Simulation summary

With GGA-PBEsol, we obtain for tetragonal ZnPb3S4 (space group P4/mmm) a formation energy of -0.47 eV atom⁻¹. Calculations on tetragonal ZnCdTe2 (space group P-4m2) with HSE06 (remark: doubtful: it includes the strain energy of another functional's geometry) yield a ΔE (vs. R3m phase) of -7.74 meV/atom. With GGA-PBEsol, we obtain for Y2Mn3NiGe4 (space group C222) a formation energy of -0.56 eV atom⁻¹. With SevenNet-l3i5 (machine-learned potential), we obtain for AlBPSb (space group P3m1) (remark: without LO-TO splitting) a highest-frequency Γ mode without LO–TO splitting of 616 cm^-1. With HSE06, we obtain for rhombohedral Zn2Be2Se3Te (space group R3m) a volume of 21.4 Å³/atom. Calculations on CaLuSe2 (space group R-3m) with BEEF-vdW yield a basal-plane ρλ of 16.02 10⁻¹⁶ Ω m² and a ρ0 × λ (∥ c) of 26.34 10⁻¹⁶ Ω m². With HSEsol, we obtain for 27R-SiC (space group R3m) (biaxial ε∥ = +0.8%, (0001) plane) a computed direct band gap of 4.140 eV. Experiment gives unstrained SiC (cubic, F-43m) a smallest direct gap of 6.0 eV (300 K). Calculations on Mg4GeSe5 (space group I4/m) (+1% biaxial strain in the (001) plane) with r²SCAN yield a strain energy per atom of 1.886 meV/atom and an average in-plane stress (tensile positive) of 1.399 GPa. Calculations on trirutile Ta2ZnO6 with GGA-PBEsol (remark: without LO-TO splitting) yield a highest-frequency Γ mode without LO–TO splitting of 874 cm^-1. Calculations on tetragonal GaZnPd4P (space group P4/mmm) with r²SCAN (remark: doubtful) yield a density of electronic states g(E) within roughly 0.2 eV on either side of the Fermi level of 0.545 states/eV per atom. With HSE06+BSE, we obtain for orthorhombic Mg4Te3Se (space group Pmm2) a refractive index at λ = 589 nm from the Bethe–Salpeter equation of 2.626. Calculations on monoclinic TaBiBa2O6 (biaxial ε∥ = +2%, (100) plane) with r2SCAN-L yield a computed bandgap of 2.66 eV. Experimentally, TaBiBa2O6 (R-3) has a band gap of 3.2 eV (film, 40 nm, optical absorption).